r2SCAN+rVV10 predicts that K2Ti6O12S (space group No. 12) has a density of 3.42 g/cm³, an energy above competing phases of 27 meV/atom and a cohesive energy of 6.36 eV/atom.

DD-r2SCANH with spin-orbit coupling gives vacancy-ordered double perovskite Cs2HfCl6 a theoretical band gap of 7.3 eV. As measured, it has an optical gap of 5.6 eV (powder, photoluminescence excitation maximum of the intrinsic 375 nm emission).

r2SCAN+U gives Ni3Co4O9 (space group No. 44) an energy of formation of -1.1 eV/atom.

DFT-r2SCAN gives Dy2Ga7Ge5 (space group No. 1) an energy of formation of -0.3 eV/atom.

DFT-r2SCAN predicts that CaCu3Sn4O12 (space group No. 204) has a volume of 11 Å³/atom.

r2SCAN+U gives CrTaOF5 (space group No. 1) a volume of 16 Å³/atom.

DFT-r2SCAN gives ordered YMg0.5Cd0.5 (space group No. 225) (nonmagnetic calculation) a volume of 27 Å³/atom.

DFT-r2SCAN predicts that Zr2Be3Zn (space group P63/mmc) has a shear modulus of 83 GPa and a Young's modulus of 200 GPa.

DFT-PBE gives BaIr2B2 (space group No. 70) a volume of 16 Å³/atom.

r2SCAN+rVV10 gives TiSBr (space group No. 59) a density of 4.11 g/cm³ and a states at Fermi level of 0.38 per eV per atom.

DFT-HSE06 gives CuMg2GaS4 (space group Pc) a theoretical least direct gap of 3.07 eV.

PBEsol+DMFT at 600 K, paramagnetic predicts that BaNd2NiO5 (space group No. 71) (remark: 4f moments left out; 4f levels left out) has a largest instantaneous local moment along one axis by DMFT of 1.90 μB, a paramagnet's largest lasting local moment along one axis by DMFT of 1.9 μB and a gap of the paramagnet by DMFT of 2.3 eV.

DFT-r2SCAN gives YMn6Au3 (space group No. 123) a net moment of 0.0 μB/atom.

DFT-r2SCAN predicts that TlBa2TaO6 (space group No. 225) has an energy of formation of -2.7 eV/atom.

DFT-PBE gives Ni12P5 (space group No. 87) an energy of formation of -0.5 eV/atom.

DFT-HSE06 predicts that LuZnAsO (space group No. 129) has a theoretical least direct gap of 1.71 eV and a density of 8.18 g/cm³.